Formula & Symmetry & Case & Method & Remark & Result & experimental value \\
\hline
(110)-oriented tetragonal Ir₃Ru surface & P4/mmm, No. 123 & 3.8 Å thick & DFT (LDA) & - & work function Φ 5.3 eV & - \\
(100)-oriented tetragonal HgMg₂S₄Zn surface & I4̄2m, No. 121 & 5.7 Å thick & DFT (r2SCAN) & - & surface energy per unit area 1.0 J/m2 & - \\
rhombohedral As₂BeK₂Rb₂ & R3̄m, No. 166 & - & hybrid DFT (HSE06) & - & electron band mass 0.27 m_0 & - \\
beta-BiI & - & - & rev-vdW-DF2 & - & theoretical largest eigenvalue gap in the neighborhood of the Fermi level 0.558 eV; theoretical energy gap between occupied and unoccupied states 0.558 eV & band gap = 0.09 eV (ARPES) \\
HfNb2C3 & P-3m1 & Ti substituting for Nb, 1 in 8 & DFT (r2SCAN) & - & a 3.198 Å; lattice parameter c 7.825 Å; mean distance between the dopant and its 6 nearest neighbours 2.229 Å; relative change in volume per atom -0.719 % & - \\
monoclinic AlGa₃Ge₂O₁₀ & Cm, No. 8 & - & hybrid DFT (HSE06) & - & theoretical electronic band gap 4.9 eV & - \\
cubic Fe₁₁Si₅ & Pm3̄m, No. 221 & - & DFT (PBEsol) & - & average DOS within approximately ±0.4 eV of the Fermi level 0.778 states/eV per atom; spin polarization near E_F 39.64 %; maximum spin magnetic moment on a single atom 2.565 μB & - \\
cubic Ca₆IrPdSr₂ & Fm3̄m, No. 225 & neutral Ir on the Ca site, supercell size: 40 atoms & DFT (r2SCAN) & - & average DOS within approximately ±0.4 eV of the Fermi level 0.689 states/eV per atom & - \\
(010)-oriented orthorhombic LuNi surface & Pnma, No. 62 & 8.0 Å thick & MACE-MPA-0 (machine-learned potential) & - & surface energy per unit area 1.2 J/m2 & - \\
Sc2Pd2Pt2Zn3 & Cm & - & rSCAN & - & power reflection coefficient at 589 nm 57.24 %; n(589 nm) 2.389; extinction coefficient at 589 nm 3.296; n(193 nm) 1.514; extinction coefficient at 193 nm 2.117 & - \\
monoclinic Be₂CdS₃ & Cc, No. 9 & - & hybrid DFT (HSE06) & - & mean interatomic distance between sulfur and its 2 nearest neighbouring atoms 2.123 Å & - \\
(101)-oriented alpha-O₃W surface & P4/ncc, No. 130 & 6.6 Å thick & DFT (LDA) & doubtful: it includes the strain energy of another functional's geometry & surface energy per unit area 0.8 J/m2 & - \\
Cd3Hg2SeTe4 & R3m & (11-20) surface, 4.5 Å film & DFT (r2SCAN) & - & electron affinity χ 3.5 eV & - \\
tetragonal HfPdZn₄ & P4/mmm, No. 123 & - & r2SCAN+SOC & doubtful: it includes the strain energy of another functional's geometry & E_form -0.3 eV per atom & - \\
tetragonal C₄HgMnN₄S₄ & I4̄, No. 82 & - & DFT (r2SCAN) & - & a 11.35 Å; lattice parameter c 4.426 Å & a = 11.324 Å (X-ray diffraction) \\
(100)-oriented tetragonal Ba₂FeO₆Sr surface & I4/m, No. 87 & 5.9 Å thick & DFT (r2SCAN) & - & electron affinity χ 3.3 eV & - \\
Hf3Se2 & I4/mmm & - & rVV10 & - & elastic stiffness c33 55.57 GPa; elastic stiffness c44 29.47 GPa; Poisson's ratio (Voigt–Reuss–Hill average) 0.217 & - \\
TaMoSe4 & - & sheet & hybrid DFT (HSE06) & - & electron affinity χ 5.2 eV & - \\
rhombohedral Co₆Nb₂Ta₅ & R3̄m, No. 166 & - & HSE03 & - & theoretical electronic band gap 0.0 eV & - \\
SrH4N2 & I41/amd & (110) surface, 9.6 Å film & DFT (r2SCAN) & - & surface energy per unit area 0.4 J/m2 & - \\
tetragonal Fe₂Ni₃Pt₅ & P4/mmm, No. 123 & - & DFT (PBEsol) & - & E_form -0.1 eV per atom & - \\
triclinic CaGe₂O₅ & - & substitutional Mo impurity at the Ge site (site 2 of 3), substitution level 1/12 & r2SCAN+rVV10 & - & energy of substitution -0.2 eV & - \\
rhombohedral Fe₂MnNi₃Pd₃ & R32, No. 155 & - & DFT (PBEsol) & - & net spin moment 1.4 Bohr magnetons per atom & - \\
(100)-oriented tetragonal AlGaPt₂Sr surface & I4̄m2, No. 119 & 10.5 Å thick & DFT (PBEsol) & - & theoretical electronic band gap 0.0 eV & - \\
orthorhombic Ag₄Pd₃ & Immm, No. 71 & - & PET-MAD-S 1.6 (machine-learned potential) & - & volume per atom 16 Å³/atom & - \\
monoclinic Ge₂Hf₂Ti & C2/m, No. 12 & - & TM & doubtful: it includes the strain energy of another functional's geometry & E_form -0.7 eV per atom & - \\
Co2B & I4/mcm & F substituting for B, 1 in 8 & r2SCAN+rVV10 & - & average DOS within approximately ±0.4 eV of the Fermi level 0.760 states/eV per atom; spin polarization near E_F -59.12 %; net μ_spin per cell 22.62 μB; maximum spin magnetic moment on a single atom 1.729 μB & - \\
(112̄0)-oriented rhombohedral C₄MoNbTi₂ surface & R3̄m, No. 166 & 7.7 Å thick & DFT (r2SCAN) & - & theoretical electronic band gap 0.0 eV & - \\
rhombohedral Al₄IrNiRh₂ & R3̄m, No. 166 & - & MACE-MPA-0 (machine-learned potential) & doubtful: the cell is unstable against strain in DFT & bulk elastic modulus 201 GPa & - \\
monoclinic BiHO₆Se₂ & Cc, No. 9 & sheet, 3-layer & DFT (LDA) & doubtful & electron affinity χ 2.7 eV & - \\
monoclinic Bi₂F₈Zn & C2/m, No. 12 & - & hybrid DFT (HSE06) & - & minimum nearest-neighbour distance 2.004 Å & - \\
tetragonal Al₄CuTi & I4/mmm, No. 139 & neutral Al on the Cu site, 24-atom host supercell, chemical potentials taken from the elemental phases & DFT (PBEsol) & - & defect formation enthalpy ΔH_f -0.6 eV & - \\